DFT results

We ran r2SCAN-L on orthorhombic Ni<sub>5</sub>Ag (space group Cmmm, no. 65) and found that its net magnetic moment is 0.5 μB/atom.
We ran r2SCAN+rVV10 on HfRePtSe6 (space group P3m1) (on the lattice of HfZrPtSe6) and found that its net magnetic moment is 0.3 μB/atom.
When tetragonal SnMoO<sub>4</sub> (space group I4<sub>1</sub>md, no. 109) is calculated with HSE06 hybrid DFT (remark: not the ground state), the net magnetic moment is 0.3 μB/atom.
When tetragonal Sr<sub>2</sub>MnO<sub>2</sub>Cl<sub>2</sub> (space group I4/mmm, no. 139) (ε_[001] = +1.6%, uniaxial) is calculated with r2SCAN meta-GGA, the net magnetic moment is 0.7 μB/atom.
We ran r2SCAN+rVV10 on Heusler MnCo<sub>2</sub>Ge (biaxially strained by -4.5% in the (001) plane) and found that its net magnetic moment is 1.3 μB/atom. In the lab, unstrained MnCo2Ge (Fm-3m) shows a saturation moment per atom of 1.28 μB.
When trigonal CaVZnF<sub>6</sub> (space group P312, no. 149) (biaxially strained by +3.6% in the (0001) plane) is calculated with CAM-B3LYP, the net magnetic moment is 0.3 μB/atom.
When rhombohedral MoF<sub>3</sub> (molybdenum trifluoride) (space group R-3c, no. 167) is calculated with r2SCAN meta-GGA (remark: not the ground state), the net magnetic moment is 0.8 μB/atom.
When cubic Mn<sub>2</sub>CoSn (space group F-43m, no. 216) (ε_[111] = +2.4%, uniaxial) is calculated with HSE03, the net magnetic moment is 2.3 μB/atom. When unstrained Mn2CoSn (F-43m) is measured, the saturation moment per atom is 0.745 μB (polycrystal, 5 K, SQUID).
We ran r2SCAN+rVV10 on trigonal HfVPtS<sub>6</sub> (space group P3m1, no. 156) (constrained to the HfNbPtS<sub>6</sub> lattice) and found that its net magnetic moment is 0.1 μB/atom.
We ran MS1 on orthorhombic ordered MnS<sub>0.5</sub>Te<sub>0.5</sub> (space group Pmn2<sub>1</sub>, no. 31) (at p = 1.5 GPa) and found that its net magnetic moment is 2.5 μB/atom.
When orthorhombic Hf<sub>2</sub>CrN<sub>3</sub> (space group Immm, no. 71) is calculated with SCAN, the net magnetic moment is 0.4 μB/atom.
We ran WC on orthorhombic FePdNi<sub>2</sub>B<sub>2</sub> (space group Fmm2, no. 42) (remark: not the ground state) and found that its net magnetic moment is 0.4 μB/atom.
When cubic Ni<sub>3</sub>Zn (space group Pm-3m, no. 221) is calculated with PBEsol+SOC, the net magnetic moment is 0.3 μB/atom.
When orthorhombic ScFeO<sub>3</sub> (space group Amm2, no. 38) is calculated with r2SCAN+SOC (remark: not the ground state), the net magnetic moment is 1.0 μB/atom.
We ran SCAN+rVV10 on NbCoGa2 (space group P4/mmm) (-1% uniaxial strain along [100]) and found that its net magnetic moment is 0.2 μB/atom.
When tetragonal MgTaCo<sub>2</sub> (space group P4/mmm, no. 123) (biaxially strained by -0.8% in the (001) plane) is calculated with r2SCAN+rVV10, the net magnetic moment is 0.3 μB/atom.
We ran DFT (PBEsol) on cubic Ba<sub>2</sub>ErPO<sub>6</sub> (space group Fm-3m, no. 225) and found that its net magnetic moment is 0.3 μB/atom.
We ran DFT (PBEsol) on tetragonal Ti<sub>3</sub>Cu<sub>4</sub> (space group I4/mmm, no. 139) and found that its net magnetic moment is 0.0 μB/atom.
When CrGe (space group P213) is calculated with r2SCAN meta-GGA, the net magnetic moment is 1.0 μB/atom.
We ran vdW-DF2 on trigonal LuMn<sub>2</sub>Sb<sub>2</sub> (space group P-3m1, no. 164) and found that its net magnetic moment is 0.0 μB/atom.
When hexagonal CrNiP (space group P-62m, no. 189) is calculated with LDA+SOC, the net magnetic moment is 0.4 μB/atom. Experiment gives CrNiP (Pnma) a saturation moment per atom of 0.272 μB (polycrystal, 4.2 K, SQUID magnetometry).
When trigonal HfVSe<sub>3</sub>Te (space group P3m1, no. 156) (constrained to the HfSnSe<sub>3</sub>Te lattice) is calculated with r2SCAN+D3(BJ), the net magnetic moment is 0.2 μB/atom.
When D022 VPd<sub>3</sub> is calculated with AM05+SOC, the net magnetic moment is 0.1 μB/atom.
When A15 iron (space group Pm-3n, no. 223) is calculated with HSE06 hybrid DFT, the net magnetic moment is 3.0 μB/atom. Measurements on Fe (bcc, Im-3m) find a saturation moment per atom of 2.2 μB.
We ran AM05 on trigonal Au<sub>2</sub>CrO<sub>2</sub> (space group P-3m1, no. 164) (biaxially strained by -1% in the (0001) plane) (remark: doubtful: the k-mesh, or the interpolation on it, may be too coarse) and found that its net magnetic moment is 0.5 μB/atom.
When hexagonal TiSTe (space group P-6m2, no. 187) (at p = 1.5 GPa) is calculated with r2SCAN meta-GGA, the net magnetic moment is 0.0 μB/atom.
We ran r2SCAN+rVV10 on tetragonal FePt<sub>2</sub>Rh (space group I-4m2, no. 119) (at p = 4 GPa) and found that its net magnetic moment is 1.1 μB/atom.
We ran TM on MnCu<sub>2</sub>Al Heusler alloy and found that its net magnetic moment is 0.9 μB/atom. Measurements on it find a saturation moment per atom of 1.02 μB (printed as average moment per Mn atom).
We ran AM05 on orthorhombic Y<sub>2</sub>Mn<sub>3</sub>FeAl<sub>4</sub>C<sub>2</sub> (space group Fmmm, no. 69) and found that its net magnetic moment is 0.2 μB/atom.
We ran r2SCAN meta-GGA on monoclinic CoNi<sub>3</sub>Fe<sub>2</sub> (space group P2/m, no. 10) and found that its net magnetic moment is 1.6 μB/atom.
We ran v2-sregTM on Heusler MnCo2Si (space group Fm-3m) (+4.5% biaxial strain in the (110) plane) and found that its net magnetic moment is 1.3 μB/atom. Experimentally, unstrained MnCo2Si (Heusler L2_1, Fm-3m) has a saturation moment per atom of 1.25 μB (low temperature magnetometry).
We ran rSCAN on antiperovskite tetracobalt nitride (ε_[111] = -1%, uniaxial) and found that its net magnetic moment is 1.3 μB/atom.